At the PBE level, PbSnSSe (space group Cm, monoclinic) shows a calculated band gap of 0.0 eV.
At the revPBE level, a (001) film of FeB (about 8 Å thick, with Co for the outermost Fe) shows a calculated band gap of 0.0 eV.
According to PBE, a CuNbO₃(112̄0) slab (space group R3̄c, rhombohedral) (7.7 Å thin film) has a calculated band gap of 0.9 eV. When bulk CuNbO3 (monoclinic, C2/m) is measured, the band gap is 2.0 eV.
At the PBE+D3 level, Al₇Ga₂P₃As₆ (space group Cm, monoclinic) shows a calculated band gap of 1.4 eV.
According to HSE06@PBE, a chalcopyrite BeSiAs₂(110) slab (space group I4̄2d, tetragonal) (7.5 Å thin film) has a calculated band gap of 1.2 eV.
At the HSE06@PBE level, a two-dimensional crystal of Ga₃Te₂Se (space group C2/m, monoclinic) (number of layers: 1) shows a calculated band gap of 2.1 eV. As measured, Ga3Te2Se (alloy, C2/m) has a band gap of 1.78 eV (nanostructure, room-temperature photoluminescence).
At the LDA level, a Zn₂SSe(010) slab (space group Pmc2₁, orthorhombic) (6.8 Å thin film) shows a calculated band gap of 2.0 eV.
At the B3LYP level, cubic BP shows a calculated band gap of 2.8 eV. In the lab, it shows a band gap of 2.0 eV (zinc blende).
At the LDA level, the (110) surface of RhTaO4 (space group I41md) (4.7 Å film) shows a calculated band gap of 0.7 eV.
At the LDA level, the (100) surface of O'3-NaNiO2 (space group C2/m) (5.0 Å film) shows a calculated band gap of 0.2 eV.
At the HSE06 level, a Ge₂Sb₂Te₅(010) slab (space group Cm, monoclinic) (12.2 Å thin film) shows a calculated band gap of 0.8 eV. As measured, bulk Ge2Sb2Te5 (hexagonal, P-3m1) has an optical gap of 0.5 eV.
According to PBEsol, a body-centered tetragonal ZnO(100) slab (8.3 Å thin film) has a calculated band gap of 1.1 eV. As measured, bulk ZnO (phase not stated) has a band gap of 3.37 eV (bulk literature value).
At the HSEsol level, perovskite KMgF3 (space group Pm-3m) shows a calculated band gap of 9.5 eV.
At the optB86b-vdW level, an α-TiPd(110) slab (9.6 Å thin film) shows a calculated band gap of 0.0 eV.
At the HSE06 level, zincblende CdO shows a calculated band gap of 1.0 eV. Measurements on CdO (phase not stated) find an optical gap of 2.1 eV (table mostly from optical gaps).
At the HSE06@PBE level, NaCl-type LiI shows a calculated band gap of 5.2 eV. When LiI (Fm-3m) is measured, the band gap is 6.0 eV.